Calculations on a (11-20) surface slab of CaLa2Ir (approximately 8 Å thick, indexed in the unit cell of the ordered structure) with DFT (PBEsol) yield a lattice constant a of 7.164 Å, a lattice constant b of 9.963 Å, a mean distance to the nearest neighbour of 2.982 Å and a height between the outermost atoms of 6.105 Å. With hybrid DFT (HSE06), we obtain for Tl2Se5 (#12) a lattice constant a of 10.65 Å, a lattice constant b of 8.517 Å, a lattice constant c of 4.940 Å, a density of 6.573 g/cm³, a mean distance to the nearest neighbour of 2.661 Å and a β of the conventional cell of 115.0 °. Calculations on Hf2CSe MAX phase with DFT (r2SCAN) yield a lattice constant a of 3.435 Å, a lattice constant c of 12.41 Å, a density of 11.73 g/cm³, a mean distance to the nearest neighbour of 2.420 Å and a shortest distance between two atoms of 2.304 Å. In the lab, it shows a = 3.42 Å (powder, 303 K, X-ray diffraction). Calculations on Ag3TeSe3Br (#160) with DFT (r2SCAN) yield a lattice constant a of 8.163 Å and a lattice constant c of 11.90 Å. With hybrid DFT (HSE06), we obtain for Rb4OBr2 (#139) a lattice constant a of 5.482 Å, a lattice constant c of 17.38 Å, a density of 3.290 g/cm³, a mean distance to the nearest neighbour of 2.942 Å and a mean distance from Rb to its nearest neighbour of 2.710 Å. Experiment gives it a = 5.444, c = 17.25 Å (diffraction). With DFT (r2SCAN), we obtain for the Ti_Nb defect (site 2 of 2) in Zr3Nb2MoN6 (#156) (1 in every 8 substituted) a lattice constant a of 3.053 Å, a lattice constant c of 16.58 Å, a mean distance from the doped site to its 6 nearest neighbours of 2.209 Å and a change in volume per atom of -0.392 %. With DFT (r2SCAN), we obtain for the Zn_Ga defect in HfZr2Ga2 (#127) (1 in every 12 substituted) a lattice constant a of 7.269 Å, a lattice constant c of 3.721 Å, a mean distance from the doped site to its 9 nearest neighbours of 2.827 Å and a change in volume per atom of 0.007 %. Calculations on Zn substituting for Al (site 2 of 3) in InGaAl3N5 (Cm) (1 in 9) with DFT (r2SCAN) yield a lattice constant a of 10.66 Å, a lattice constant b of 3.188 Å, a lattice constant c of 7.860 Å, a mean distance from the doped site to its 4 nearest neighbours of 2.031 Å and a change in volume per atom of 0.941 %. With DFT (r2SCAN), we obtain for Cu2SiSe3 (#44) a lattice constant a of 3.888 Å, a lattice constant b of 11.55 Å and a lattice constant c of 5.535 Å. Calculations on the Tl_Ga defect (5-fold site) in Ba2CuGa3Al4 (#21) (1 in every 9 substituted) with DFT (r2SCAN) yield a lattice constant a of 6.372 Å, a lattice constant b of 6.386 Å, a lattice constant c of 11.06 Å, a mean distance from the doped site to its 5 nearest neighbours of 2.868 Å and a change in volume per atom of 1.675 %. With DFT (PBEsol), we obtain for the Cu_Fe defect (site 3 of 3) in Fe4CoNi11 (#123) (with 25% copper) a lattice constant a of 3.486 Å, a lattice constant c of 13.95 Å, a mean distance from the doped site to its 12 nearest neighbours of 2.470 Å and a change in volume per atom of -0.073 %. With DFT (r2SCAN), we obtain for the Ru_Ir defect (site 1 of 2) in SrIr2P2 (#145) (1 in every 18 substituted) a lattice constant a of 6.729 Å, a lattice constant c of 7.109 Å, a mean distance from the doped site to its 4 nearest neighbours of 2.340 Å and a change in volume per atom of -0.101 %. Calculations on CdZn2Te3 (Imm2) with hybrid DFT (HSE06) yield a lattice constant a of 4.432 Å, a lattice constant b of 13.32 Å, a lattice constant c of 6.298 Å, a density of 5.591 g/cm³, a mean distance to the nearest neighbour of 2.688 Å and a shortest distance between two atoms of 2.662 Å. With DFT (PBEsol), we obtain for Rh6NiAl5 (#65) a lattice constant a of 4.188 Å, a lattice constant b of 12.56 Å, a lattice constant c of 5.911 Å, a density of 8.664 g/cm³, a mean distance to the nearest neighbour of 2.547 Å and a shortest distance between two atoms of 2.528 Å. With DFT (r2SCAN), we obtain for the Pb_V defect in B2 VRu (1 in every 16 substituted) a lattice constant a of 3.009 Å, a mean distance from the doped site to its 8 nearest neighbours of 2.737 Å and a change in volume per atom of 2.337 %. With DFT (r2SCAN), we obtain for the Pd_Ru defect (site 1 of 2) in Ru3Rh2CoAl6 (#12) (1 in every 6 substituted) a lattice constant a of 7.246 Å, a lattice constant b of 12.56 Å, a lattice constant c of 4.186 Å, a mean distance from the doped site to its 8 nearest neighbours of 2.618 Å and a change in volume per atom of 0.413 %. With hybrid DFT (HSE06), we obtain for Te substituting for Br (next to 1 Fe) in Cs3FeBr5 (I4/mcm) (1 in 20) a lattice constant a of 9.894 Å, a lattice constant c of 15.37 Å, a mean distance from the doped site to its nearest neighbour of 2.433 Å and a change in volume per atom of 1.094 %. Calculations on the Sr_Ca defect in BaCaIr2N2 (#115) (1 in every 4 substituted) with DFT (r2SCAN) yield a lattice constant a of 3.756 Å, a lattice constant c of 7.993 Å, a mean distance from the doped site to its 4 nearest neighbours of 2.644 Å and a change in volume per atom of 1.516 %. Calculations on RuN2 (Pnnm) with DFT (r2SCAN) yield a lattice constant a of 4.066 Å, a lattice constant b of 4.887 Å, a lattice constant c of 2.710 Å, a density of 7.960 g/cm³, a mean distance to the nearest neighbour of 1.574 Å and a shortest distance between two atoms of 1.331 Å. When it is measured, a = 4.073, b = 4.888, c = 2.707 Å (on the paper's own axes). Calculations on the P_Ge defect (next to 4 Si) in ordered Sn0.25Si0.25Ge0.5 (#115) (1 in every 16 substituted) with DFT (r2SCAN) yield a lattice constant a of 4.131 Å, a lattice constant c of 11.53 Å, a mean distance from the doped site to its 4 nearest neighbours of 2.377 Å and a change in volume per atom of -0.823 %. With DFT (r2SCAN), we obtain for vanadium at the Nb position in Nb2NiSi2 (#71) (with 7.14% vanadium) a lattice constant a of 3.621 Å, a lattice constant b of 5.031 Å, a lattice constant c of 7.702 Å, a mean distance from the doped site to its 15 nearest neighbours of 2.887 Å and a change in volume per atom of -0.727 %. Calculations on SrMg6Au4 (P-6m2) with DFT (r2SCAN) yield a lattice constant a of 7.843 Å and a lattice constant c of 4.353 Å. With DFT (r2SCAN), we obtain for the Na_Ti defect in NiAs-type TiSe (1 in every 18 substituted) a lattice constant a of 3.491 Å, a lattice constant c of 6.666 Å, a mean distance from the doped site to its 6 nearest neighbours of 2.685 Å and a change in volume per atom of 2.564 %. Calculations on the Pb_Al defect in Al (#139) (1 in every 36 substituted) with DFT (r2SCAN) yield a lattice constant a of 2.832 Å, a lattice constant c of 4.073 Å, a mean distance from the doped site to its 12 nearest neighbours of 2.965 Å and a change in volume per atom of 2.985 %.